DFT results

At the MACE-MPA-0 (machine-learned potential) level, NaNb3O8 [C2/c] shows a ΔEf of -2.69 eV atom⁻¹.
According to DD-r2SCANH+SOC, Cs2SnP2 [Ibam] has a calculated bandgap energy of 2.62 eV.
According to LDA, silver gallium diselenide [P3m1] has a volume of 24.2 Å^3/atom. As measured, AgGaSe2 (I-42d) has a volume of 24.42 Å³/atom (diffraction).
At the PET-OMat-S (machine-learned potential) level, lutetium dititanate [C2/m] (+3% uniaxial strain along [001]) (remark: without LO-TO splitting) shows a highest optical phonon frequency at Γ of 822 1/cm.
At the PET-MAD-S 1.6 (machine-learned potential) level, RbAgTe [P-6m2] shows a lowest optical-branch frequency at the BZ center (negative for an imaginary mode) of 62.08 1/cm, an average lattice thermal conductivity at room temperature of 1.351 W/(m K), a phonon thermal conductivity κph in the plane normal to c at room temperature of 1.688 W/(m K), a κph ∥ c at room temperature of 0.677 W/(m K) and an average lattice thermal conductivity of the isotopically pure crystal at room temperature of 1.360 W/(m K).
According to LDA, IrGaO4 [I41md] has a density of electronic states g(E) within roughly 0.4 eV on either side of the Fermi level of 0.365 states/eV per atom.
At the PBEsol level, CuMg2GaS4 [I-4] (remark: without LO-TO splitting) shows a highest optical phonon frequency at Γ of 357 1/cm.
According to HSE06, LuMo2Si2 [I4/mmm] has a calculated bandgap energy of 0.00 eV.